Simulation summary

Compound; Symmetry; System; Theory; Remark; Result; experiment
ZrTi3Au4In8; I4/mmm; -; DFT (PBEsol); -; "electronic density of states near the Fermi level (within about 0.4 eV) 0.509 states/eV per atom; energy relative to the composition-weighted average of TiAuIn₂ and ZrAuIn₂ in their P4/mmm forms 4.025 meV per atom"; -
Nb₂W₂MoC₅; #156; -; DFT (PBEsol); -; electronic density of states near the Fermi level (within about 0.4 eV) 0.421 states/eV per atom; -
BaNb₄O₆; #123; Pb-on-Nb substitution (5-fold site), 25% Pb; r2SCAN meta-GGA; -; electronic density of states near the Fermi level (within about 0.4 eV) 0.134 states/eV per atom; -
Ti₂ZrMoSeS₇; #8; -; rVV10; -; "electronic density of states near the Fermi level (within about 0.4 eV) 0.431 states/eV per atom; spin polarization ratio near the Fermi energy 29.22 %; largest on-site spin moment 1.050 μB; energy relative to the composition-weighted average of Ti₂ZrMoSe₈ and Ti₂ZrMoS₈ in their C2/m forms -1.354 meV per atom"; -
Mn₃Ga; #11; -; DFT (PBEsol); doubtful; "electronic density of states near the Fermi level (within about 0.4 eV) 1.018 states/eV per atom; spin polarization ratio near the Fermi energy 0.17 %; largest on-site spin moment 2.197 μB"; Mn3Ga (I4/mmm): ordered moment = 3 μB (powder, for Mn, neutron diffraction)
InCu₃Au₄Sn₄; #12; -; HSE06 hybrid DFT; -; electronic density of states near the Fermi level (within about 0.4 eV) 0.293 states/eV per atom; -
Cu₂InSb; #26; -; GAM; doubtful: it relaxed to a cell whose proportions differ from the given one's by over 8%; electronic density of states near the Fermi level (within about 0.4 eV) 0.347 states/eV per atom; -
ZrWN₂; #174; -; rev-vdW-DF2; -; electronic density of states near the Fermi level (within about 0.4 eV) 0.172 states/eV per atom; -
Mg₃HfZr₁₂; #123; neutral Zr monovacancy (site 4 of 5), 32-atom cell; r2SCAN meta-GGA; -; electronic density of states near the Fermi level (within about 0.4 eV) 1.138 states/eV per atom; -
ZrRuAu₂; #123; neutral N interstitial defect, 32-atom cell; r2SCAN meta-GGA; -; electronic density of states near the Fermi level (within about 0.4 eV) 0.309 states/eV per atom; -
MgTi₄S₈; #166; -; GFN1-xTB (tight binding); doubtful: it relaxed to a cell whose proportions differ from the given one's by over 8%; electronic density of states near the Fermi level (within about 0.4 eV) 1.948 states/eV per atom; -
Ca₂Pt₄AgGa₃; #115; neutral Pt monovacancy (site 3 of 3), 40-atom cell; r2SCAN+SOC; -; electronic density of states near the Fermi level (within about 0.4 eV) 0.348 states/eV per atom; -
Ti₂ZnSn; #123; Al-on-Sn substitution, 1 in 8; DFT (PBEsol); -; electronic density of states near the Fermi level (within about 0.4 eV) 0.806 states/eV per atom; -
Sc₂FeAg; #123; neutral Ag-on-Sc antisite defect, 32-atom cell; r2SCAN meta-GGA; -; electronic density of states near the Fermi level (within about 0.4 eV) 0.505 states/eV per atom; -
ZrCrB; #129; neutral Cr monovacancy, 24-atom cell; DFT-LDA; -; electronic density of states near the Fermi level (within about 0.4 eV) 0.811 states/eV per atom; -
Heusler Co₂MnGa; -; Sb-on-Mn substitution, 1 in 8; DFT (PBEsol); -; "electronic density of states near the Fermi level (within about 0.4 eV) 0.631 states/eV per atom; spin polarization ratio near the Fermi energy 57.10 %; total spin magnetic moment of the cell 30.52 μB; largest on-site spin moment 2.763 μB"; -